Calculations on a thin (110)-oriented layer of Ni-Fe compound NiFe (roughly 9 Å in thickness, a {100} face of the cubic parent, outermost iron substituted with aluminum) with GGA-PBE yield a mean nearest-neighbour (NN) spacing of 2.503 Å, a thickness excluding van der Waals radii of 7.228 Å and a nearest-neighbour distance from a substitution site to the rest of the slab of 2.523 Å. Calculations on the (10-10) facet of hexagonal zirconium nitride ZrN (space group P6₃/mmc) (5.5 Å thick film) with r²SCAN yield a work function of 3.82 eV. As measured, ZrN (Fm-3m) has a work function of 3.9 eV. With GGA-PBEsol, we obtain for trigonal SnWS₂Te₂ (space group P3m1) a mean density of states in a window of roughly ±0.4 eV centred on EF of 0.410 states/eV per atom. With PET-OMat-S (machine-learned potential), we obtain for a Se dopant on an As site (next to 3 Ga and 1 In) in rhombohedral In₃GaP₂As₂ (space group R3m) (1 out of 8) a substitution energy of -0.29 eV. With optB88-vdW, we obtain for the (110) facet of bcc W (11.3 Å thick film) (remark: doubtful: it includes the strain energy of another functional's geometry) a surface energy per unit area of 3.35 J/m2. In experiments on W (Im-3m), the mean surface energy is 2.9 J/m² (crystal-vapor). With DFT-LDA, we obtain for a Sb dopant on a Mo site (next to 6 S) in hexagonal MoSSe (space group P-6m2) (1 out of 8) a calculated max. energy gap near EF of 0.325 eV and a calculated ε(lowest unoccupied) − ε(highest occupied) of 0.000 eV. In experiments on MoSSe (P3m1), the band gap is 1.96 eV (film, 1 layer, 13 K, scanning tunnelling spectroscopy). With GGA-PBEsol, we obtain for the (100) surface of VReSi4 (space group C2/m) (11.5 Å film) a mean density of states in a window of roughly ±0.2 eV centred on EF of 0.537 states/eV per atom. Calculations on the (001) surface of HfTa2C3 (space group I4/mmm) (13.5 Å film) with GGA-PBEsol yield a surface energy per unit area of 1.88 J/m2. Calculations on a neutral Si antisite on the W site in orthorhombic tungsten titanium silicide WTi₃Si₄ (space group Pmm2) (periodic cell with 32 atoms) with GGA-PBE yield an average outward breathing displacement of the defect's nearest neighbours of -0.003 Å and a maximum displacement of a host atom from its unrelaxed position of 0.138 Å. Calculations on the (11-20) facet of rhombohedral CdMgSSe (space group R3m) (8.3 Å thick film) with r²SCAN (remark: doubtful: it includes the strain energy of another functional's geometry) yield a surface energy per unit area of 0.46 J/m2. With DFT-LDA, we obtain for In2AlGaO6 (space group R3) a transverse elastic wave velocity in the polycrystal of 3.656 km/s and a θD from elastic constants of 554.4 K. With MACE-MPA-0 (machine-learned potential), we obtain for a neutral Li-on-Nb antisite (site 1 of 2) in NaLiNb2O6 (space group R3) (40-atom cell, from the pure elements) a defect formation energy of 9.55 eV.